Simulation summary

Formula, Space group, System, Method, Remark, Result, measured
O5 Si1 V2, "Cmc21, orthorhombic", -, PBE+U, -, cell length a 14.16 angstrom; unit-cell parameter b 4.827 angstrom; lattice parameter c 5.162 angstrom, -
Ba3 Ge1 Se4, "P4/mmm, tetragonal", -, DFT-LDA, -, hole effective mass mh* harmonically averaged over directions 0.557 m_e, -
P2 Re3 S3, "P-62m, hexagonal", -, PET-OMAD-S (machine-learned potential), -, enthalpy of formation -0.02 eV atom⁻¹, -
Ge1 Ni3 Pd1 Si3, "Pm, monoclinic", -, r²SCAN, -, minimum distance from Ge to its nearest neighbors 2.400 angstrom; distance from Ge to its farthest first-shell neighbor 2.698 angstrom, -
Ga1 O3 Y1, "R32, rhombohedral", -, r²SCAN, -, softest optical mode frequency at q = 0 (negative if unstable) 129.5 1/cm, -
Bi1 S3 Sb1, "C2, monoclinic", +3% biaxial strain in the (001) plane, r2SCAN+D4, "doubtful: the k-points may have missed a band edge, or a crossing of bands", average electron effective mass 0.66 m_e, -
B19 MoIr, Pmma, -, r2SCAN+rVV10, -, N(E) within ~0.2 eV of EF 0.661 states/eV per atom; ⟨vF⟩ 5.865 10⁵ m/s, -
strontium titanium oxide (SrTiO3), "Pm-3m, cubic", on the lattice of SrZrO3, PET-MAD-S 1.6 (machine-learned potential), -, polycrystalline longitudinal elastic wave velocity vl 6.369 km s⁻¹; transverse wave speed cT in a polycrystalline solid 4.070 km s⁻¹; Debye characteristic temperature from elastic data 549.5 K, "SrTiO3 (perovskite, Pm-3m): longitudinal speed of sound 8.03 km/s (isotropic aggregate); unstrained SrTiO3 (I4/mcm): Debye temperature 515 K (single crystal, calorimetric, relaxation calorimetry); unstrained SrTiO3 (perovskite structure, Pm-3m): transverse speed of sound 4.78 km/s (polycrystal)"
Ca1 Cu1 O4 Zr1, "I4mm, tetragonal", -, SevenNet-l3i5 (machine-learned potential), without LO-TO splitting, highest optical phonon frequency at Γ 638 1/cm, -
RuNbO4, Cmmm, -0.8% uniaxial strain along [100], GGA-PBE, -, magnetic moment per atom 0.16 μB/atom, -
Ge3 O8 Sn1, "P3m1, trigonal", -, GGA-PBE, -, average volume per atom 23.2 Å3/atom, -
Al1 Ga3 O8 Zn2, "R-3m, rhombohedral", -0.75% biaxial strain in the (0001) plane, PET-OMat-S+D3(BJ) (machine-learned potential), -, average volume per atom 10.3 Å3/atom, -